Simulation summary

orthorhombic SiSn in Fmmm by GFN1-xTB (tight binding) (remark: doubtful: it relaxed to a cell whose proportions differ from the given one's by over 8%) → mean atomic volume 27.8 A^3/atom
CuInW2O8 in C2/c, +1% biaxial strain in the (001) plane by PET-OMAD-S (machine-learned potential) → mean atomic volume 11.7 A^3/atom [measured: unstrained CuInW2O8 (C2/c): volume 11.68 Å³/atom (diffraction)]
tetragonal HfZn$_{3}$ in I4/mmm by MACE-MPA-0 (machine-learned potential) → mean atomic volume 16.5 A^3/atom
trigonal Co$_{6}$Pd in P$\bar{3}$m1, (0001) biaxial strain, ε = -0.75% by PET-OMat-S (machine-learned potential) → mean atomic volume 11.5 A^3/atom
Co2PdNi2 in R-3m, -1% biaxial strain in the (0001) plane by DFT (PBEsol) → mean atomic volume 11.2 A^3/atom
orthorhombic CdBiS$_{2}$Cl in Pnma by DFT (PBEsol) → mean atomic volume 23.2 A^3/atom [measured: volume 23.76 Å³/atom (293 K, diffraction)]
hexagonal Cu$_{3}$O$_{2}$Se in P$\bar{6}$m2, external pressure of 7.5 GPa by PET-MAD-S 1.6 (machine-learned potential) → mean atomic volume 12.8 A^3/atom
rhombohedral RuNiSi$_{4}$ in R$\bar{3}$m, external pressure of 2 GPa by DFT (PBEsol) → mean atomic volume 13.8 A^3/atom
rhombohedral GeSe by DFT (PBEsol) → mean atomic volume 21.8 A^3/atom [measured: GeSe (Pnma): volume 22.57 Å³/atom (diffraction)]
orthorhombic Sn$_{2}$GePb$_{5}$ in Pmm2, (001) biaxial strain, ε = +1% by DFT (PBEsol) → mean atomic volume 37.0 A^3/atom
rhombohedral Mg$_{2}$GeSiO$_{6}$ in R3 by rigid-ion Morse (force field) → mean atomic volume 9.6 A^3/atom
Gd3CuSnS7 in P63 by PBE+U → mean atomic volume 22.1 A^3/atom
tetragonal SrPbZr$_{2}$O$_{6}$ in I$\bar{4}$2m, uniaxially strained by +1% along [100] by SevenNet-0 (machine-learned potential) → mean atomic volume 14.6 A^3/atom
hexagonal Mg$_{3}$GdP$_{2}$As in P6$_{3}$/mmc by PBE+U → mean atomic volume 23.4 A^3/atom
orthorhombic K$_{2}$AgVSe$_{4}$ in Fddd by AM05 → mean atomic volume 29.1 A^3/atom [measured: volume 28.67 Å³/atom (diffraction)]
rhombohedral In$_{3}$GaS$_{6}$ in R3, (0001) biaxial strain, ε = -3% by DFT (r2SCAN) → mean atomic volume 20.5 A^3/atom
tetragonal Ta$_{5}$Ge$_{3}$ in I4/mcm, (001) biaxial strain, ε = +0.5% by PET-OMAD-S (machine-learned potential) → mean atomic volume 16.4 A^3/atom
orthorhombic MgAu$_{2}$P in Cmcm by DFT (r2SCAN) → mean atomic volume 18.5 A^3/atom
orthorhombic GaAl$_{3}$As$_{3}$Sb in Ima2 by DFT (PBEsol) → mean atomic volume 24.4 A^3/atom
hexagonal La$_{3}$Ag in P6$_{3}$/mmc by PET-OMat-S (machine-learned potential) → mean atomic volume 31.4 A^3/atom
alpha-Ti$_{3}$AlC$_{2}$, (0001) biaxial strain, ε = -3% by DFT (PBEsol) → mean atomic volume 11.9 A^3/atom
CuAu-ordered GaInSb$_{2}$ by DFT (PBE) → mean atomic volume 33.6 A^3/atom
lautite (CuAsS) in Pnma, (001) biaxial strain, ε = +1.5% by MACE-MPA-0 (machine-learned potential) → mean atomic volume 20.3 A^3/atom [measured: unstrained CuAsS (Pnma): volume 19.37 Å³/atom (diffraction)]
trigonal MgZn$_{3}$O$_{4}$ in P3m1 by DFT (r2SCAN) → mean atomic volume 11.9 A^3/atom